We ran HSE06, with r²SCAN's spin-orbit correction on Ag3BiTe3 (space group R-3) and found that its calculated band gap in the cell is 0.82 eV.
When half-Heusler GePdZr (space group F-43m) is calculated with HSE06, with r²SCAN's spin-orbit correction, the calculated band gap in the cell is 0.84 eV.
We ran HSE06, with r²SCAN's spin-orbit correction and a shift set by hand on AsNaS4Sr (space group Ama2) (light: 405, lifetime: 1, gap: HSE06, bands: semilocal, shift: -0.33) (remark: with an input set by hand) and found that its calculated band gap in the cell is 2.41 eV.
When MoS8W3 (space group P-6m2) is calculated with HSE06, with r²SCAN's spin-orbit correction, the calculated band gap in the cell is 1.29 eV. Experimentally, Mo0.25W0.75S2 (alloy, P63/mmc) has an optical gap of 1.9 eV (1 layer, reflectance contrast at room temperature).
We ran HSE06, with r²SCAN's spin-orbit correction on PdAs2 (space group C2/c) and found that its calculated band gap in the cell is 0.82 eV.
We ran HSE06, with r²SCAN's spin-orbit correction on LiGe3SbTe5 (space group R3m) and found that its calculated band gap in the cell is 0.47 eV.
We ran HSE06, with r²SCAN's spin-orbit correction on chalcopyrite As2BeSn and found that its calculated band gap in the cell is 1.21 eV.
When RhSbAs (space group P21/c) is calculated with HSE06, with r²SCAN's spin-orbit correction, the calculated band gap in the cell is 0.55 eV. As measured, RhSbAs (P21/c) has a band gap of 0.4 eV (ceramic, 300 to 500 K, approximate thermal gap, sintered sample, resistivity vs temperature).
We ran HSE06, with r²SCAN's spin-orbit correction on Ca2IP (space group R-3m) and found that its calculated band gap in the cell is 2.41 eV.
We ran HSE06, with r²SCAN's spin-orbit correction on GeSi3 (space group P-4m2) and found that its calculated band gap in the cell is 0.87 eV.
When Bi3S6Sb (space group P2_1/m) (light: 450, lifetime: 1, gap: HSE06, bands: semilocal) is calculated with HSE06, with r²SCAN's spin-orbit correction, the calculated band gap in the cell is 1.63 eV.